First-principles data

With vdW-DF2, we obtain for Ag4Y4Se3STe4 (Pm) (shear strain of +3.6% between the [001] and [010] directions) a theoretical minimum direct band gap of 1.567 eV. Calculations on the sodium platinum oxide Na2PtO3 (C2/m) with vdW-DF3-opt2 yield a theoretical minimum direct band gap of 1.667 eV. Calculations on Be8CoIrAl2 intermetallic (P-4m2) (+0.5% [100] uniaxial strain) with TASK yield a theoretical minimum direct band gap of 0.739 eV. With DD-r²SCANH, we obtain for Na2Ba2UO2S4 (P-1) (+4.5% biaxial strain in the (001) plane) a theoretical minimum direct band gap of 3.309 eV. With r2SCAN meta-GGA, we obtain for YSc2Ga2N5 (R3m) (on the lattice of YSc2In2N5) a theoretical minimum direct band gap of 1.965 eV. Calculations on a sheet of GeBiSbS4 with sX-LDA yield a theoretical minimum direct band gap of 0.629 eV. Calculations on guanajuatite (bismuth(III) selenide) (ε_biax = -1.5% in the (001) plane) with HSE06 hybrid DFT yield a theoretical minimum direct band gap of 1.566 eV. In experiments on unstrained Bi2Se3 (tetradymite, R-3m), the band gap is 0.27 eV (298 K). Calculations on C2H8FN4O4P (Cc) with DSH yield a theoretical minimum direct band gap of 9.426 eV. With HSE06+D3, we obtain for hcp Ar (P63/mmc) (at 1 GPa) a theoretical minimum direct band gap of 10.43 eV. Measurements on Ar (fcc, Fm-3m) at ambient pressure find a band gap of 14.2 eV. With HSE06 hybrid DFT, we obtain for AlSiO3 (P-31m) (ε_biax = +1.5% in the (0001) plane) a theoretical minimum direct band gap of 6.859 eV, a reciprocal of the direction-averaged inverse hole effective mass of 0.791 m₀, a strain energy of 6.212 meV atom⁻¹ and an average of the two in-plane principal stresses (tension taken as positive) of 6.312 GPa. With HSE06 hybrid DFT, we obtain for Si2H7NS (Cc) a theoretical minimum direct band gap of 4.031 eV. With evGW0@r²SCAN, we obtain for Al2Se3 (aluminum selenide) (I41md) a theoretical minimum direct band gap of 4.238 eV. In experiments on Al2Se3 (defect wurtzite, P63mc), the band gap is 3.1 eV (300 K). Calculations on In3PAs2 (Imm2) with r2SCAN meta-GGA yield a theoretical minimum direct band gap of 0.370 eV. In the lab, In3PAs2 (alloy, F-43m) shows a band gap of 0.7 eV (0 K, transmission edge and photoluminescence). With HSE06 hybrid DFT, we obtain for BiBaSbO6 (P312) (fixed BaBiAsO6 cell) a theoretical minimum direct band gap of 4.107 eV. Calculations on SnPSe (Pnna) (ε_biax = -3% in the (001) plane, all other strains zero) with HSE06 hybrid DFT yield a theoretical minimum direct band gap of 2.219 eV. Calculations on Sc2GeS4 (Fd-3m) with r2SCAN meta-GGA yield a theoretical minimum direct band gap of 1.106 eV.